Pd8Sc2Te (P4/mmm, #123), substitutional yttrium impurity at the scandium site, 1 in 6 by r2SCAN -> lattice constant a 4.046 Å, lattice constant c 11.36 Å, mean distance from the doped site to its 12 nearest neighbours 2.872 Å, change in volume per atom 1.133 %
SrPdTe (I41md), (110) surface, 4.7 Å film by r²SCAN+rVV10 -> computed band gap 0.70 eV
ZnPtHf (100) surface (Cmcm, #63), 8.6 Å film by vdW-DF-cx (remark: doubtful) -> density of states within about 0.2 eV of the Fermi level 0.634 states/eV per atom
Ni6Sc2B (Fm-3m, #225) by HSE06 (remark: doubtful: it includes the strain energy of another functional's geometry) -> energy of formation -0.50 eV/atom
PtPbAsO6 (P312) by optB88-vdW -> density of states within about 0.4 eV of the Fermi level 0.399 states/eV per atom
zinc-blende beryllium selenide (F-43m, #216), substitutional germanium impurity at the selenium site, 1 in 27 by LDA (remark: doubtful: it includes the strain energy of another functional's geometry) -> substitution energy 4.55 eV
GaInAs2 (I-42m, #121), substitutional tin impurity at the indium site (site 1 of 2), 1 in 8 by r²SCAN+D3(BJ)-ATM -> computed widest gap near the Fermi level 0.207 eV, computed gap between filled and empty levels 0.000 eV; vs observed: Ga0.5In0.5As (alloy, F-43m): band gap = 0.72 eV (polycrystal, 300 K, direct, n = 5e16 to 2.5e18 cm-3, photoconductivity)
La2BiO2 (I4/mmm), Fe substituting for Bi, 20% Fe by LDA+U -> density of states within about 0.4 eV of the Fermi level 0.387 states/eV per atom, spin polarisation near the Fermi level -46.35 %, net spin moment of the cell 3.088 μB, largest spin moment on one atom 3.478 μB
Au12Ge (001) surface (Im-3, #204), 11.5 Å film by r2SCAN (remark: doubtful) -> density of states within about 0.2 eV of the Fermi level 0.362 states/eV per atom
Zn2HgCdTe4 (Cm, #8) by r²SCAN+D3(BJ)-ATM -> energy of formation -0.43 eV/atom
Ni2NbTa (Imma, #74) by PBEsol -> energy of formation -0.21 eV/atom
LaRhAsO (P4/nmm), (100) surface, 6.1 Å film by HSE06 -> density of states within about 0.2 eV of the Fermi level 0.281 states/eV per atom
Y6BS5 (C2/m, #12), neutral sulfur-site vacancy (site 2 of 3), 36-atom cell by r2SCAN -> density of states within about 0.4 eV of the Fermi level 0.331 states/eV per atom
CuGaOS (P21/c), (110) surface, 8.9 Å film by PBEsol -> ionization energy 5.44 eV
Cu2MgGeSe4 (100) surface (I-42m, #121), 5.7 Å film by HSE06 -> surface energy 0.35 J/m2
MnSbSe2Br (001) surface (Pnma, #62), 12.7 Å film by r²SCAN+rVV10 (remark: not the ground state) -> net moment 1.00 μB/atom
B5N2P2As (I-4m2, #119) by PBEsol -> shear modulus (Hill average) 180.2 GPa, Young's modulus (Hill average) 418.2 GPa, elastic constant C11 454.7 GPa, elastic constant C12 40.52 GPa, elastic constant C13 106.7 GPa
Rh2MoTi3 (P4/mmm, #123) by r2SCAN -> density of states within about 0.2 eV of the Fermi level 0.636 states/eV per atom
SnAs (I4mm) by PET-OMat-S (machine-learned potential) -> volume 25.8 Å³/atom
CrPd2Au (P4/mmm), W substituting for Cr, 1 in 8 by MACE-MPA-0 (machine-learned potential) -> substitution energy 0.73 eV
Mg3La3PdAu2 (P31m) by PBEsol -> density of states within about 0.4 eV of the Fermi level 0.858 states/eV per atom
Zr10IrSb5 (C2), Ta substituting for Zr (site 4 of 6), 1 in 20 by BEEF-vdW -> density of states within about 0.4 eV of the Fermi level 0.804 states/eV per atom
Zn3Ni2Nb (P4/mmm, #123), substitutional platinum impurity at the nickel site, 1 in 8 by HSE06 -> substitution energy -0.89 eV
L12 Ir3U (111) surface, 11.6 Å film by HSE06 -> density of states within about 0.2 eV of the Fermi level 0.500 states/eV per atom
L12 Ir3Nb, substitutional tin impurity at the iridium site, 1 in 24 by r2SCAN -> density of states within about 0.4 eV of the Fermi level 0.381 states/eV per atom
V2MgO4 (P3m1, #156) by r²SCAN+rVV10 -> density of states within about 0.4 eV of the Fermi level 0.386 states/eV per atom, spin polarisation near the Fermi level 99.77 %, largest spin moment on one atom 1.706 μB; vs observed: V2MgO4 (tetragonally distorted spinel, I-4m2): ordered moment = 0.47 μB (for V, neutron diffraction)
CuSr2F8 (C2/m, #12) by PBEsol -> volume 15.2 Å³/atom
MgZnGa4Se6Te2 (C2) by HSE12 (remark: doubtful: it includes the strain energy of another functional's geometry) -> energy of mixing from MgGa2Se3Te and ZnGa2Se3Te in the C2 structure 15.59 meV/atom
MoW2Ta (010) surface (Imm2, #44), 4.5 Å film by optB86b-vdW -> work function 4.69 eV
AlGa3InP5 (100) surface (Imm2, #44), 5.9 Å film by PET-MAD-S 1.6 (machine-learned potential) -> surface energy 0.92 J/m2
Sc4Sb3Se (Pmm2, #25), neutral selenium-site vacancy, 32-atom cell, from the pure elements by r2SCAN -> defect formation energy 5.00 eV
BiK2SbS2Se2 (Cm, #8) by PBEsol -> energy of formation -0.75 eV/atom